NaCu3O2 (P-3m1) by DFT-HSE06 (remark: doubtful: two programs disagree under PBEsol) -> lattice constant c 4.230 Å
ordered Si0.5Ge0.25Sn0.25 (P3m1, no. 156), biaxial ε_∥ = -3%, (10-10) plane by DFT-PBEsol -> lattice constant c 6.542 Å, density 4.479 g/cm³, mean distance to the nearest neighbour 2.412 Å, shortest distance from Ge to its first shell of neighbours 2.358 Å, longest distance from Ge to its first shell of neighbours 2.539 Å, strain normal to the (10-10) plane 2.068 %
F (Cmce, no. 64), under 1 GPa by HSE06+D3 -> lattice constant c 6.603 Å, density 2.272 g/cm³, mean distance to the nearest neighbour 1.389 Å, shortest distance from F to its first shell of neighbours 1.389 Å, longest distance from F to its first shell of neighbours 1.389 Å [experiment: F2 (solid) at ambient pressure: density 1.9 g/cm³]
Al4H4S3Se (P1, no. 1) by r2SCAN+D3(BJ) (remark: doubtful) -> lattice constant c 10.99 Å
Ni2Sc3Zn (P4/mmm, no. 123), biaxial ε_∥ = -1.2%, (100) plane by DFT-PBEsol -> lattice constant c 9.449 Å, density 5.519 g/cm³, mean distance to the nearest neighbour 2.719 Å, shortest distance from Zn to its first shell of neighbours 2.830 Å, longest distance from Zn to its first shell of neighbours 3.218 Å, strain normal to the (100) plane 1.174 %
GaNSr (P4/nmm, no. 129), under uniaxial strain of -3% in the [100] direction by DFT-r2SCAN -> lattice constant c 7.766 Å, density 5.165 g/cm³, mean distance to the nearest neighbour 2.105 Å, shortest distance from N to its first shell of neighbours 1.841 Å, longest distance from N to its first shell of neighbours 1.841 Å, mean transverse strain 0.629 %
phase III KNO3 by DFT-r2SCAN (remark: doubtful) -> lattice constant c 8.693 Å [experiment: a = 5.433, c = 8.825 Å (single crystal, 123 K, single-crystal X-ray diffraction)]
Mn3Nb2Ti (P4/mmm, no. 123), under uniaxial strain of -1% in the [100] direction by DFT-r2SCAN -> lattice constant c 9.077 Å, density 8.008 g/cm³, mean distance to the nearest neighbour 2.609 Å, shortest distance from Mn to its first shell of neighbours 2.602 Å, longest distance from Mn to its first shell of neighbours 2.635 Å, mean transverse strain 0.211 %